First-principles data

Within r2SCAN+rVV10, Y2Cl3 in C2/m, no. 12 is found to have a calculated E_g^dir of 0.98 eV. When it is measured, the optical gap is 1.14 eV (at room temperature, from optical reflectance, on a pressed powder).

BaAgSF in P4/nmm, no. 129 was studied in r2SCAN, where its calculated E_g^dir equals 1.90 eV.

Within r2SCAN+U, La4NiO8 in Cmmm, no. 65 is found to have a calculated E_g^dir of 1.11 eV.

Ba6SnNb4O18 in R-3m, no. 166 was studied in r2SCAN, where its calculated E_g^dir equals 3.77 eV and its calculated band gap with SOC equals 3.75 eV.

Li2ZnCl4 in Fd-3m, no. 227 was studied in r2SCAN, where its calculated E_g^dir equals 4.95 eV.

Within r2SCAN+rVV10, CaBr2·6H2O in P321, no. 150 is found to have a calculated E_g^dir of 4.54 eV.

Within r2SCAN, Ba2V2O7 in P-1, no. 2 is found to have a calculated E_g^dir of 3.21 eV.

Within r2SCAN, Gd2W2O9 in P21/c, no. 14 is found to have a calculated E_g^dir of 3.65 eV and a calculated band gap with SOC of 3.62 eV.

Within r2SCAN, Ag6ZnF8 in R-3, no. 148 is found to have a calculated E_g^dir of 0.90 eV.

Within r2SCAN, Ca2(O2)F2 in C2/m, no. 12 is found to have a calculated E_g^dir of 4.60 eV.

LaMg2VN4 in Pmn21, no. 31 was studied in r2SCAN, where its calculated E_g^dir equals 2.81 eV.

Within r2SCAN, LaAlO3 in Imma, no. 74 is found to have a calculated E_g^dir of 4.30 eV. Experiment gives LaAlO3 (R-3c) a band gap of 5.6 eV (single crystal, optical measurement).

Within r2SCAN, EuBi2O4I in P4/mmm is found to have a calculated E_g^dir of 0.56 eV and a calculated band gap with SOC of 0.38 eV.

Cs2Hg3Sn2S8 in P-1, no. 2 was studied in r2SCAN+rVV10, where its calculated E_g^dir equals 2.05 eV and its calculated band gap with SOC equals 2.01 eV.

Within r2SCAN+rVV10, Ba2Cu2USe5 in C2/m, no. 12 is found to have a calculated E_g^dir of 0.61 eV and a calculated band gap with SOC of 0.41 eV.

Within r2SCAN+rVV10, In2S5 in Cc, no. 9 is found to have a calculated E_g^dir of 1.42 eV.